{"formula": "Mg2Cd3S4Se", "sg": "R3m", "xc": "MACE-MPA-0 (machine-learned potential)", "volume [Å³ per atom]": 25.8}
{"formula": "Cs2ScBiTe4", "sg": "P2/m", "xc": "DFT (r2SCAN)", "mean nearest-neighbour (NN) distance of cesium for a coordination number of 6 [Å]": 3.817}
{"formula": "Ag3Cu", "sg": "I4/mmm", "xc": "TM", "heat of formation [eV atom⁻¹]": 0.08}
{"formula": "Ba4SrAu2S4O4", "sg": "Immm", "xc": "evGW@r²SCAN", "computed energy gap [eV]": 2.58}
{"formula": "Ga4P3Sb", "sg": "R3m", "xc": "AK13", "computed energy gap [eV]": 0.59}
{"formula": "KLiS", "sg": "P-6m2", "xc": "DFT (PBEsol)", "total (electronic + ionic) dielectric constant": 8.0}
{"formula": "Ti2AlN", "sg": "P63/mmc", "case": "-2% uniaxial strain along [1-100]", "experiment": "unstrained Ti2AlN (P63/mmc): a = 2.999, c = 13.65 Å; unstrained Ti2AlN (hexagonal H phase, P63/mmc): density = 4.3 g/cm³ (calculated from lattice parameters)", "xc": "DFT (r2SCAN)", "c lattice constant [Å]": 13.68, "density ρ [g cm⁻³]": 4.397, "average nearest-neighbor distance ⟨d_NN⟩ [Å]": 2.247, "minimum first-shell distance around Ti [Å]": 2.056, "longest Ti–neighbour distance in the first coordination sphere [Å]": 2.077, "mean lateral strain ε_lat [%]": 0.408}
{"formula": "Nb2W3Al", "sg": "R-3m", "xc": "DFT (PBEsol)", "volume [Å³ per atom]": 16.6}